Simulation summary

At the HISS level, ZrGaAl (Pmma) shows a computed energy gap of 0.00 eV.
According to r2SCAN, HfTi₂GeO₈ (Cmmm) (keeping the HfSn₂GeO₈ lattice) has an average nearest-neighbor distance of 1.982 Å and an average Ti-site bond length (6 nearest neighbors) of 2.018 Å.
At the r2SCAN level, TaCu2Al (P4/mmm) shows a density of 10.11 g/cm³, an average nearest-neighbor distance of 2.575 Å, an a of 2.867 Å, a c-axis length of 6.696 Å and an average Cu-site bond length (13 nearest neighbors) of 2.732 Å.
In the lab, SrAl2O4 (P21) shows an optical gap of 6.5 eV (onset of fundamental absorption in VUV spectra). According to optB86b-vdW, SrAl₂O₄ (Pnma) has a computed energy gap of 4.55 eV.
According to HSE06, YScN2 (P3m1) has a computed energy gap of 0.94 eV.
At the PBEsol level, K2Ba2BiSb (P-4m2) (-2.25% biaxial strain in the (100) plane) (remark: without LO-TO splitting) shows a highest Γ-point phonon frequency of 131 1/cm.
According to PBEsol, zinc-blende CdS (F-43m) (-0.5% biaxial strain in the (110) plane) has a strain energy of 0.489 meV atom⁻¹ and an average of the two in-plane principal stresses (tension taken as positive) of -0.448 GPa.
According to r2SCAN, ordered Sr₀.₂Ca₀.₈O (C2/m) (-1.6% (001) biaxial strain) has a strain energy of 5.679 meV atom⁻¹ and an average of the two in-plane principal stresses (tension taken as positive) of -4.043 GPa.
At the GFN1-xTB (tight binding) level, GeC (R-3m) (-0.5% (0001) biaxial strain) shows a strain energy of 0.690 meV atom⁻¹ and an average of the two in-plane principal stresses (tension taken as positive) of -1.734 GPa.
At the HSE06 level, BaLaAgS3 (Cmcm) shows an average volume per atom of 26.4 Å³/atom.
At the PBEsol on HSE06 bands+SOC level, PbHfO₃ (R3m) shows a spherically averaged electron mobility μ_n (300 K) of 72.02 cm²/Vs, a 300 K electron mobility parallel to the basal plane of 71.34 cm²/Vs, an electron mobility along the c axis at room temperature of 73.37 cm²/Vs, an average electron mobility in the strained plane at room temperature of 71.34 cm²/Vs and a μ_e at room temperature (⊥ strained plane) of 73.37 cm²/Vs.
According to PBEsol, K₃Ta₂PO₉ (P-3m1) has a bulk modulus K of 211 GPa.
At the HSE06 level, CaCl₄ (P-1) (keeping the SrCl₄ lattice) shows a computed minimum direct band gap of 4.130 eV.
Measurements on ZnSe0.5Te0.5 (alloy, F-43m) find a band gap of 2.12 eV. According to HSE06, ordered ZnSe₀.₅Te₀.₅ (P4/mmm) has a computed energy gap of 0.00 eV.
At the r2SCAN level, GaAlBP₃ (P3m1) (under 4 GPa pressure) shows an a of 3.597 Å, a c-axis length of 9.013 Å, a density of 3.297 g/cm³, an average nearest-neighbor distance of 2.147 Å, a smallest first-neighbour distance of phosphorus of 1.959 Å and a maximum first-shell bond length around phosphorus of 2.315 Å.
According to rVV10, Ti₂SSe₂Te (P3m1) has a density of states within about 0.2 eV of the Fermi energy of 0.412 states/eV per atom, a Hill shear modulus of 20.85 GPa, a Young's modulus E in the Hill approximation of 52.53 GPa, a stiffness matrix element C11 of 99.08 GPa, a stiffness matrix element C12 of 26.50 GPa and a stiffness matrix element C13 of 15.50 GPa.